Computed values

Task: estimate the hybrid DFT (HSE06) result for β-tellurium trioxide (wavelength: 193).
Answer: refractive index at 193 nm on HSE06's bands 1.96 and birefringence at 193 nm on HSE06's bands 0.184

Task: estimate the Boltzmann equation in PET-MAD, on a structure that the potential relaxed and DFT didn't result for RbSr10SnBi2Sb7 [No. 45] (temperature: 300).
Answer: mean lattice thermal conductivity at 300 K by the Boltzmann equation in a learned potential 0.38 W/(m K), lattice thermal conductivity in its best direction at 300 K by the Boltzmann equation in a learned potential 0.41 W/(m K), lattice thermal conductivity in its worst direction at 300 K by the Boltzmann equation in a learned potential 0.35 W/(m K), ratio of the best direction's lattice thermal conductivity to the worst's at 300 K by the Boltzmann equation in a learned potential 1.19, mean lattice thermal conductivity with one isotope of each element at 300 K by the Boltzmann equation in a learned potential 0.38 W/(m K) and mean width of the phonons, as a share of their frequency, at 300 K by the Boltzmann equation in a learned potential 3.81 %

Task: estimate the DFT (r2SCAN) result for PaOs2 [No. 194].
Answer: volume 18 Å³ per atom

Task: estimate the hybrid DFT (HSE06) result for NaLa2BiSeS [P-3m1] (wavelength: 248).
Answer: refractive index at 248 nm on HSE06's bands 2.62 and birefringence at 248 nm on HSE06's bands 0.323

Q: What does hybrid DFT (HSE06) give for MgHgSi2P4 [I-4]?
A: The theoretical least direct gap is 2.21 eV, the theoretical band gap with spin-orbit coupling is 2.19 eV, the density is 4.02 g/cm³ and the energy above competing phases is -5 meV/atom.

Task: estimate the hybrid DFT (HSE06) result for Ba2AgP [No. 225].
Answer: formation energy -0.7 eV per atom

Q: What does DFT (r2SCAN) give for Ba3LaTi4O12 [No. 155]?
A: The formation energy is -3.5 eV per atom.

Task: estimate the hybrid DFT (HSE06) result for Zn2VN3 [No. 36].
Answer: theoretical band gap 2.4 eV
As measured, Zn2VN3 (alloy, P63mc) has a band gap of 2.15 eV (film, optical transmittance edge).

Task: estimate the DFT (r2SCAN) result for SmNiB4(201) surface [No. 65] (no spin).
Answer: work function 3.5 eV

Q: What does r²SCAN+rVV10 give for RaHfSe3 [No. 62] (temperature: 300)?
A: The lattice thermal conductivity along c at 300 K by the Boltzmann equation in r2SCAN is 0.48 W/(m K).

Task: estimate the DD-RSH-CAM with spin-orbit coupling result for cristobalite-type BAsO4 [I-4].
Answer: theoretical excess of the least direct gap over the band gap by DD-RSH-CAM 0.38 eV

Q: What does phonons alone in r²SCAN, at 300 K give for ordered Zr0.2Ti0.8C [No. 166] (spin-orbit: if heavy)?
A: The phonon-limited resistivity at 300 K is 14.46 μΩ cm and the mean free path of electrons at 300 K in r2SCAN, with any correction for spin-orbit coupling is 19.7 nm.

Q: What does DFT (r2SCAN) give for KLuMo2O8 (potassium lutetium double molybdate) [No. 60]?
A: The bulk modulus is 38 GPa.

Task: estimate the r²SCAN+rVV10 result for InGaSe3 [No. 9].
Answer: shear modulus 18 GPa and Young's modulus 46 GPa

Q: What does DFT (r2SCAN) give for SrScHf4Pt4Cu2Sn5Sb [No. 156]?
A: The density is 10.38 g/cm³, the energy above competing phases is 53 meV/atom and the cohesive energy is 5.39 eV/atom.

Task: estimate the DFT (r2SCAN) result for Sn4As3 [No. 166].
Answer: volume 25 Å³ per atom
Experiment gives Sn4As3 (R-3m) a volume of 24.76 Å³/atom (diffraction).

Q: What does r²SCAN+rVV10 give for Ba4Bi2Cd2O10(O2) [Amm2]?
A: The spin polarisation of the current, negative for the minority spin is 0.00 %, the root-mean-square Fermi velocity is 1.89 10⁵ m/s, the lowest plasma frequency of any direction is 0.81 eV, the resistivity times mean free path is 154.7 10⁻¹⁶ Ω m², the resistivity times mean free path, along the best axis is 131.7 10⁻¹⁶ Ω m² and the resistivity times mean free path, along the worst axis is 224.7 10⁻¹⁶ Ω m².

Task: estimate the DFT (r2SCAN) result for LiMnN2 [No. 122].
Answer: density 3.50 g/cm³, energy above competing phases 141 meV/atom and cohesive energy 4.00 eV/atom

Task: estimate the r²SCAN+U result for Mg4VO5 [C2/m].
Answer: bulk modulus 170 GPa

Task: estimate the r²SCANh result for LiZnTaO4 [No. 74].
Answer: theoretical least direct gap 3.77 eV, theoretical band gap with spin-orbit coupling 3.57 eV, density 6.90 g/cm³ and energy above competing phases 89 meV/atom

Q: What does DFT (r2SCAN) give for the (112) surface of LiZn2GaO4 [I-42m]?
A: The surface energy is 1.4 J/m².

Q: What does a search for other structures (r²SCAN+rVV10, from learned potentials' guesses) give for PHF4 [Cmcm]?
A: The height above the crystal of the lowest other structure that a search finds is 0.0 meV per atom.

Task: estimate the DFT (r2SCAN) result for AgBiS2 [C2/c].
Answer: formation energy -0.3 eV per atom
Experimentally, AgBiS2 (phase not stated) has a formation enthalpy of -118.6 kJ/mol (298 K, EMF).

Q: What does r²SCAN+rVV10 give for Ba4ZnGaN4(100) surface [No. 12]?
A: The surface energy is 0.7 J/m².